DFT results

monoclinic FeSnSe₂ in P2₁/m, No. 11 / DFT (PBE) / cell volume per atom: 27.8 Å³ per atom
tetragonal terbium tetraboride in P4/mbm, No. 127, NSP calculation / DFT (PBE) / cell volume per atom: 10.2 Å³ per atom [measured: TbB4 (P4/mbm): volume 10.25 Å³/atom (diffraction)]
monoclinic NaErCl₄ in P2/c, No. 13 / DFT (PBE) / cell volume per atom: 28.4 Å³ per atom
Li3VO4 in Imma, no spin / r2SCAN+U / cell volume per atom: 10.9 Å³ per atom [measured: Li3VO4 (Pmn21): volume 10.65 Å³/atom (diffraction)]
triclinic Li₃V₇O₁₀ in P1, No. 1 / r2SCAN+U / cell volume per atom: 9.2 Å³ per atom
tetragonal PrMg₂Zn₄ in I4/mmm, No. 139 / DFT (r2SCAN) / cell volume per atom: 18.9 Å³ per atom
orthorhombic KMnBr₃ in Pnma, No. 62 / r2SCAN+U+rVV10 / cell volume per atom: 28.6 Å³ per atom
hexagonal Sc₃Ni₂Al₃Ge in P6̄, No. 174 / DFT (r2SCAN) / cell volume per atom: 16.3 Å³ per atom
EuGa2 in I41/amd / DFT (PBE) / cell volume per atom: 23.7 Å³ per atom [measured: EuGa2 (Imma): volume 22.42 Å³/atom (diffraction)]
monoclinic Cs₃Mo₂HBr₈ in Cm, No. 8 / r2SCAN+U+rVV10 / cell volume per atom: 32.9 Å³ per atom
orthorhombic Re₆MnFe in Cmcm, No. 63 / DFT (PBEsol) / cell volume per atom: 13.6 Å³ per atom
triclinic TaTe₂Br₆ in P1̄, No. 2 / r2SCAN+rVV10 / cell volume per atom: 35.2 Å³ per atom [measured: volume 32.77 Å³/atom (diffraction)]